Computed values

At the PBEsol level, As2 In5 N1 P2 (R3m, rhombohedral) (at 4 GPa) shows a computed electronic band gap of 0.00 eV.
At the GAM level, AgHg2InS4 (Cm) (remark: doubtful: the gap is so narrow that the bands may be crossed or inverted) shows a computed electronic band gap of 0.09 eV.
At the MS0 level, As1 P2 Te1 Y4 (Cmmm, orthorhombic) (on the lattice of Sc4AsP2Te) shows a computed electronic band gap of 0.00 eV.
According to HSE06, orthorhombic YInO3 (-1.6% biaxial strain in the (010) plane) has a computed electronic band gap of 4.36 eV. When unstrained YInO3 (P63cm) is measured, the band gap is 3.8 eV (powder, diffuse reflectance edge).
According to r2SCAN+SOC, Au2InBi2Sb (gold indium bismuth antimonide) (P-4m2, tetragonal) has a computed electronic band gap of 0.00 eV.
According to QSGW, H (Pa-3, cubic) (at 3 GPa) has a computed electronic band gap of 14.56 eV. Experiment gives H2 (P63/mmc) at ambient pressure a band gap of 14.5 eV (vacuum-ultraviolet absorption).
At the HSE12s level, Pt4Zn6LiAu (I4/mmm) shows a computed electronic band gap of 0.00 eV.
According to HSE06, ScAl4P5 (I-4) has a computed electronic band gap of 2.48 eV.
At the vdW-DF3-opt1 level, the Mg-La-Zn-In compound MgLaZnIn2 (I4mm, tetragonal) shows a computed electronic band gap of 0.00 eV.
At the PBEsol level, VFeCoGa (F-43m) (+1.6% biaxial strain in the (001) plane, other dimensions held) shows a computed electronic band gap of 0.00 eV.
At the r2SCAN+D3(BJ) level, InSnS3 (indium tin sulfide) (P-31m, trigonal) shows a computed electronic band gap of 0.61 eV.
At the HSE06 level, C4 Si1 Ta1 Ti2 (P3m1, trigonal) shows a computed electronic band gap of 0.00 eV.